Simulation summary

- Pd in Fm-3m: DFT-PBEsol mean atomic volume 15 Å^3/atom; vs measured: volume 14.71 Å³/atom (diffraction)
- post-perovskite MgGeO3 in Cmcm: DFT-PBEsol mean atomic volume 9 Å^3/atom; vs measured: MgGeO3 (C2/c): volume 10.88 Å³/atom (293 K, diffraction)
- AsClCu2 in P3m1, +1% biaxial strain in the (0001) plane: DFT-PBEsol mean atomic volume 17 Å^3/atom
- 10H-CSi in P3m1, -3.6% uniaxial strain along [0001]: EDIP (force field) mean atomic volume 10 Å^3/atom; vs measured: unstrained CSi (P3m1): volume 10.34 Å³/atom (diffraction)
- O5Se2Zn in C2/c: SevenNet-l3i5 (machine-learned potential) mean atomic volume 14 Å^3/atom
- In2GaPSb2 in P3m1: PET-MAD-S 1.6 (machine-learned potential) mean atomic volume 30 Å^3/atom
- FeNiO2 in C2/m: MACE-MPA-0 (machine-learned potential) (remark: doubtful: it relaxed to a cell whose proportions differ from the given one's by over 8%) mean atomic volume 10 Å^3/atom
- Cl4CuK2 in P4/mmm: r2SCAN+rVV10 (remark: not the ground state) mean atomic volume 28 Å^3/atom